Computed values

Calculations on K3TaO8 in I-42m (+1.6% biaxial strain in the (001) plane, other dimensions held) with SCAN yield a directionally averaged hole effective mass (harmonic mean) of 4.153 m_0.
Calculations on O3 W1 in #221 (-3% uniaxial strain along [111]) with PBE0@PBE yield a calculated minimum direct band gap of 3.660 eV. As measured, unstrained O3 W1 (P21/c) has a smallest direct gap of 3.5 eV (direct optical gap, photoelectrochemical).
Calculations on Ru3Rh in Pm-3m (+3% biaxial strain in the (110) plane) with PET-MAD-S 1.6 (machine-learned potential) yield a volume of 14.2 Å³ per atom.
Calculations on Bi2 Te3 in #166 with PET-OMAD-S+D3(BJ) (machine-learned potential) yield a volume of 31.5 Å³ per atom. As measured, it has a volume of 33.95 Å³/atom (diffraction).
Calculations on β-FeB in Pnma with GGA-PBEsol yield a maximum distance from B to its first-shell neighbors of 1.791 Å.
Calculations on Al1 Lu1 O3 in #155 with LDA yield a frequency of the lowest Γ-point optical mode (negative values denote imaginary frequencies) of 141.3 1/cm, a mean electronic dielectric constant ε∞ of 3.982, a n∞ (orientational average) of 1.995 and a refractive index difference ne − no of -0.073. When Al1 Lu1 O3 (Pnma) is measured, the refractive index is 1.94 (298 K, Ce-activated).
Calculations on β-Si3N4 (+1.2% biaxial strain in the (0001) plane) with GGA-PBEsol yield a frequency of the lowest Γ-point optical mode (negative values denote imaginary frequencies) of 181.6 1/cm.
With r2SCAN+D3(BJ), we obtain for S3 Se4 Sn4 Te1 in #156 (+1.5% uniaxial strain along [0001]) a density of states N(E) averaged over approximately EF ± 0.4 eV of 0.115 states/eV per atom, a strain energy of 0.379 meV per atom and a tension-positive uniaxial stress of 0.377 GPa.
With GGA-PBEsol, we obtain for Mn3 Sn2 V3 in #6 (+2% uniaxial strain along [010]) (remark: doubtful) an a-axis lattice constant of 5.318 Å, a unit-cell edge length b of 4.348 Å, a c of 5.390 Å, a calculated density of 8.149 g/cm³, a ⟨dNN⟩ of 2.413 Å and a minimum first-shell distance around V of 2.261 Å.
Calculations on F1 Ni2 P1 in #156 with GGA-PBEsol yield a volume of 11.8 Å³ per atom.
With r²SCAN, we obtain for Na2PtSi2 in P-3m1 an E_form of 0.03 eV per atom.
With vdW-DF-cx, we obtain for As1 Ga1 a volume of 23.6 Å³ per atom. Experiment gives it a volume of 22.59 Å³/atom (diffraction).